First-principles data

DFT (LDA) gives VWN2Se2 (P4/mmm) (+3% biaxial strain in the (001) plane) a theoretical band gap of 0.00 eV.
DFT (LDA) gives ordered WS1.5Se0.5 (P-3m1) (+1.2% biaxial strain in the (0001) plane) a theoretical band gap of 0.61 eV.
DFT (LDA) predicts that Ca2ZnMoO6 (I4/m) has a theoretical band gap of 2.11 eV.
DFT-PBE predicts that Rb2PdC2 (P-3m1) (-1.5% biaxial strain in the (0001) plane) has a theoretical band gap of 1.60 eV. Experimentally, Rb2PdC2 (P-3m1) has an optical gap of 2.77 eV (at the absorption edge's inflection point, at an unstated temperature, by diffuse reflectance, on a powder).
DFT (LDA) predicts that LiCrC2O6 (R32) has a theoretical band gap of 1.56 eV.
DFT-PBE predicts that GaAl2P3 (P3m1) (on the lattice of InAl2P3) has a theoretical band gap of 1.51 eV.
DFT-HSE06 gives Al2CO (P3m1) (on the lattice of Ga2CO) a theoretical band gap of 0.23 eV.
DFT (LDA) gives ZrTi7N4 (Cm) (+2% biaxial strain in the (001) plane) a theoretical band gap of 0.00 eV.